Simulation summary

* orthorhombic CsYZnSe$_3$ (space group Cmcm, no. 63): MS2 ΔH$_f$ -1.51 eV per atom
* hexagonal Ni$_2$Mo$_3$O$_8$ (space group P6$_3$mc, no. 186): r²SCAN ΔH$_f$ -1.82 eV per atom
* α-Cs3Sb2Cl9 (space group P321): PBE+D3 ΔH$_f$ -1.58 eV per atom
* pyrite-type ZnS$_2$: B3LYP ΔH$_f$ -0.45 eV per atom
* TmNi2B2C (space group I4/mmm, No. 139): LAK ΔH$_f$ -0.45 eV per atom
* chalcopyrite ZnGeAs2 (space group I-42d): revPBE+D3 ΔH$_f$ -0.07 eV per atom [measured: formation enthalpy -73.2 kJ/mol]
* omeiite (OsAs2) (space group Pnnm): LAK ΔH$_f$ -0.21 eV per atom
* EuIn2As2 (space group P63/mmc): PBE+D3 ΔH$_f$ -0.60 eV per atom
* filled skutterudite CeFe4P12 (space group Im-3): LAK ΔH$_f$ -0.34 eV per atom
* θ-CuAl$_2$ (space group I4/mcm, no. 140): r2SCANh ΔH$_f$ -0.16 eV per atom [measured: formation enthalpy -0.141 eV/atom (298 K)]
* KTP-type TlTiO(PO$_4$): r2SCAN+D4 ΔH$_f$ -2.61 eV per atom
* zinc-blende BeSe (space group F-43m): GGA-PBEsol ΔH$_f$ -0.80 eV per atom
* rhombohedral Li$_2$MoO$_4$ (space group R$\bar{3}$, no. 148): LAK ΔH$_f$ -2.40 eV per atom [measured: formation enthalpy -1520 kJ/mol (298.15 K, National Bureau of Standards evaluation of thermochemical measurements)]
* spinel CdCr$_2$O$_4$: r2SCANh ΔH$_f$ -2.20 eV per atom
* α-CaB$_4$O$_7$: vdW-DF3-opt2 ΔH$_f$ -2.77 eV per atom [measured: formation enthalpy -3360.3 kJ/mol (single crystal, 298 K)]
* monoclinic CdP$_4$ (space group P2$_1$/c, no. 14): vdW-DF2 ΔH$_f$ -0.09 eV per atom
* hedenbergite (CaFeSi$_2$O$_6$): BEEF-vdW ΔH$_f$ -2.54 eV per atom [measured: formation enthalpy -678.9 kcal/mol (hedenbergite)]
* δ-TaN (space group Fm$\bar{3}$m, no. 225): r2SCAN, corrected for spin-orbit coupling ΔH$_f$ -0.95 eV per atom [measured: TaN (phase not stated): formation enthalpy -58.2 kcal/mol (298 K)]
* orthorhombic In$_4$Se$_3$ (space group Pnnm, no. 58): rev-vdW-DF2 ΔH$_f$ -0.43 eV per atom
* CoB (space group Pnma): B3LYP ΔH$_f$ 0.01 eV per atom
* orthorhombic YbCl$_2$ (space group Pbca, no. 61): revPBE+D3 ΔH$_f$ -2.44 eV per atom [measured: formation enthalpy -184.5 kcal/mol, or -2.667 eV/atom (298 K, solution calorimetry)]
* β-CdP$_2$: r2SCAN+rVV10 ΔH$_f$ -0.18 eV per atom
* α-Fe$_2$O$_3$ (space group R$\bar{3}$c, no. 167): r2SCAN+D4 ΔH$_f$ -1.75 eV per atom [measured: formation enthalpy -825.5 kJ/mol (298 K)]
* monoclinic K$_2$AgIn$_3$Se$_6$ (space group C2/c, no. 15): optB88-vdW ΔH$_f$ -0.77 eV per atom